Simulation summary

Crystal; Symmetry; Case; Functional; Remark; Result; measured
tungsten phosphide (WP2); C2/m; +3.6% [100]/[010] shear strain; LAK; -; density of states within about 0.2 eV of the Fermi level 0.261 states/eV per atom; -
Sr6As3I2Cl; C2/m; -; r²SCAN; -; calculated band gap 1.79 eV; -
β-cristobalite SiO2; I-42d; (001) in-plane biaxial strain of +0.8%; BEEF-vdW; -; volume 15.3 Å³ per atom; unstrained SiO2 (P3221): volume = 12.56 Å³/atom (298 K, diffraction)
Ag2ZnVTe4; I-4; -; PET-OMat-S (machine-learned potential); -; "shear modulus (Hill average) 10.69 GPa; Young's modulus (Hill average) 29.56 GPa; elastic constant C11 52.53 GPa; elastic constant C12 38.39 GPa; elastic constant C13 36.65 GPa; elastic constant C33 48.53 GPa"; -
Hf2MoVN2; Pm; -; r²SCAN; -; "density 11.24 g/cm³; mean distance to the nearest neighbour 2.100 Å; lattice constant a 4.872 Å; lattice constant b 3.034 Å; lattice constant c 5.317 Å; β of the conventional cell 91.76 °"; -
zircon-type ScVO4; I41/amd; at 8 GPa; HSE; -; lowest optical phonon at the zone centre (negative if imaginary) 75.93 cm⁻¹; -
SiGeCl4; Pmn21; +2% biaxial strain in the (100) plane; r²SCAN+D3(BJ); without LO-TO splitting; top optical phonon 608 cm⁻¹; -
2H-SiC; -; (11-20) in-plane biaxial strain of +0.75%; HSE; -; calculated smallest direct gap 5.076 eV; unstrained SiC (cubic, F-43m): smallest direct gap = 6.0 eV (300 K)
barium tin sulfide (Ba2SnS4); Ama2; -; GGA-PBEsol; -; "lowest optical phonon at the zone centre (negative if imaginary) 39.02 cm⁻¹; mean electronic relative permittivity 5.370; long-wavelength refractive index (mean over directions) 2.317"; -
Cd3SnS4; I-42m; -; HSE; -; calculated band gap 1.96 eV; -
MgCd2Zn2O5; R3m; -1% biaxial strain in the (10-10) plane; GGA-PBEsol; without LO-TO splitting; top optical phonon 611 cm⁻¹; -
Hf3Se2Te4; P-3m1; -; r²SCAN+D3(BJ); -; energy of formation -1.16 eV per atom; -
CsK2Br3; Immm; -; GGA-PBEsol; doubtful; hole mass (harmonic mean over directions) 1.323 m_e; -
half-Heusler YPdSb; F-43m; -3.6% biaxial strain in the (001) plane; r²SCAN; -; calculated smallest direct gap 1.018 eV; -
Hf2ZnIn intermetallic; P4/mmm; -; GGA-PBEsol; -; volume 19.0 Å³ per atom; -
vanadium boride (V3B2); P4/mbm; -; MS1; -; volume 9.8 Å³ per atom; volume = 10.02 Å³/atom (diffraction)
Mg3ZnZr4Bi4; I4mm; -; GGA-PBEsol; without LO-TO splitting; top optical phonon 245 cm⁻¹; -
rubidium lithium bismuth chloride (Rb2LiBiCl6); Fm-3m; -; GW (G0W0@r²SCAN); -; calculated band gap 5.80 eV; -
lanthanum titanium gallium carbide (LaTi2GaC); P4/mmm; -; HSE; doubtful: the cells may be in different spin or electronic states, so their differences needn't come from the stated change; density of states within about 0.2 eV of the Fermi level 0.480 states/eV per atom; -
ScAgZnAl; F-43m; +2% biaxial strain in the (001) plane; MACE-MPA-0 (machine-learned potential); -; volume 17.4 Å³ per atom; -
Li2O; Fm-3m; +2.4% biaxial strain in the (110) plane; rigid-ion Morse (force field); -; "energy relative to the unstrained cell 6.282 meV/atom; mean in-plane stress, positive in tension 4.946 GPa"; -
V2MoRu intermetallic; P4/mmm; -; HSE; -; lowest optical phonon at the zone centre (negative if imaginary) 149.8 cm⁻¹; -
hafnium niobium nitride (HfNb2N); P4/nmm; (001) in-plane biaxial strain of +3%; r²SCAN+SOC; -; volume 15.6 Å³ per atom; -
ZnHgSSe; R3m; -1.5% biaxial strain in (0001), no Poisson relaxation; PET-OMAD-S (machine-learned potential); without LO-TO splitting; top optical phonon 305 cm⁻¹; -